{"compound": "cubic perovskite CsMgF3", "method": "GW (G0W0@PBEsol)", "calculated band gap [eV]": 10.6}
{"compound": "cubic YAs", "space_group": "Fm-3m", "system": "in the unit cell of YSb", "method": "r2SCAN", "calculated band gap [eV]": 0.0}
{"compound": "cubic ZrNb3C4", "space_group": "Pm-3m", "method": "PBEsol", "calculated band gap [eV]": 0.0}
{"compound": "Cd2ZnSe3", "space_group": "I-4m2", "method": "PBE0@PBE", "calculated band gap [eV]": 2.3, "experimental value": "Cd2ZnSe3 (alloy, P63mc): band gap = 1.99 eV (295 K, photoluminescence)"}
{"compound": "cubic K3AgCl4", "space_group": "Pm-3m", "method": "PBEsol", "calculated band gap [eV]": 1.8}
{"compound": "hexagonal AuAg2Sn", "space_group": "P-6m2", "method": "r2SCAN+SOC", "calculated band gap [eV]": 0.0}
{"compound": "cubic HgF2", "space_group": "Fm-3m", "system": "-0.8% [111] uniaxial strain", "method": "PBEsol", "calculated band gap [eV]": 0.9}
{"compound": "NaCl-type RbH", "method": "HSE06@PBE", "calculated band gap [eV]": 3.8, "experimental value": "band gap = 4.91 eV (powder, optical transmission)"}